Simulation summary

HfZr2TiO8 (Cmm2) by DFT-PBEsol => lattice constant a 6.750 Å, lattice constant b 6.756 Å, lattice constant c 6.326 Å, density 6.180 g/cm³, mean distance to the nearest neighbour 2.017 Å, mean distance from Ti to its 6 nearest neighbours 1.981 Å
Ga2InPSb2 (P3m1) by DFT-PBE => lattice constant a 4.330 Å, lattice constant c 10.70 Å
Co2Ge2La (I4/mmm) by DFT-PBE => lattice constant a 4.069 Å, lattice constant c 10.45 Å [measured: a = 4.11, c = 10.26 Å (powder X-ray diffraction)]
Al2InO6Sc (R3) by DFT-PBEsol => lattice constant a 5.104 Å, lattice constant c 13.26 Å
C3Ta2V (I4/mmm) by DFT-r2SCAN => lattice constant a 3.098 Å, lattice constant c 13.22 Å
thortveitite (O7Sc2Si2), Ti atom occupying a Sc lattice site (Ti_Sc), 1 in 6 by DFT-PBE => lattice constant a 6.534 Å, lattice constant b 8.571 Å, lattice constant c 4.724 Å, mean distance from the doped site to its 6 nearest neighbours 2.090 Å, change in volume per atom -0.813 %
GeO4Sn (Cmmm), vanadium atom occupying a Ge lattice site, 1 in 4 by DFT-r2SCAN => lattice constant a 6.446 Å, lattice constant b 6.533 Å, lattice constant c 3.059 Å, mean distance from the doped site to its 6 nearest neighbours 1.946 Å, change in volume per atom 0.611 %
pyrargyrite Ag3S3Sb, Pb atom occupying a Sb lattice site (Pb_Sb), 1 in 4 by DFT-PBEsol => lattice constant a 10.58 Å, lattice constant c 9.168 Å, mean distance from the doped site to its 3 nearest neighbours 2.711 Å, change in volume per atom -0.604 %